First-principles data

crystal	symmetry	theory	result	measured
VPS3	Cmc21	DFT-r2SCAN	volume 20.3 Å³ per atom	-
K$_{4}$SeS$_{2}$	R$\bar{3}$m, #166	r2SCAN+rVV10	magnetic moment 0.00 μB per atom	-
RbInSn$_{2}$Br$_{6}$	Pmc2$_{1}$, #26	r2SCAN+rVV10	magnetic moment 0.00 μB per atom	-
KLaPd$_{2}$O$_{4}$	P4/mmm, #123	DFT-HSE06	calculated least direct gap 1.82 eV	-
SrTl$_{2}$	P6$_{3}$/mmc, #194	DFT-r2SCAN	density 8.71 g/cm³; energy above competing phases -47 meV/atom; cohesive energy 2.43 eV/atom; states at Fermi level 0.19 per eV per atom	-
trisilver arsenate	P$\bar{4}$3n, #218	DFT-HSE06	calculated band gap 1.32 eV	band gap = 1.6 eV (powder)
Na$_{2}$Al$_{2}$Sb$_{2}$O$_{7}$	P$\bar{3}$, #147	DFT-r2SCAN	formation energy -2.29 eV per atom	-
K2Cu3F11	Immm	DFT-r2SCAN	volume 13.4 Å³ per atom	-
Mn$_{5}$N$_{2}$	I4/mmm, #139	DFT-r2SCAN	magnetic moment 0.47 μB per atom	-
SmNi3Sn2	P6/mmm	DFT-PBE	shear modulus 35.1 GPa; Young's modulus 95 GPa	-
Heusler CuAuZn2	Fm-3m	DFT-r2SCAN	calculated band gap 0.00 eV	-
BiOF	Imm2	DFT-PBE	formation energy -1.72 eV per atom	-
TiVO$_{4}$	P2/c, #13	r2SCAN+U	calculated least direct gap 0.59 eV	-
KBa$_{2}$ScS$_{4}$	Cmmm, #65	DFT-HSE06	calculated band gap 2.86 eV	-
KSb$_{4}$F$_{13}$	I4/m, #87	DFT-HSE06	calculated band gap 6.05 eV	-
Ba$_{2}$FePaO$_{6}$	Fm$\bar{3}$m, #225	r2SCAN+U	formation energy -3.17 eV per atom	-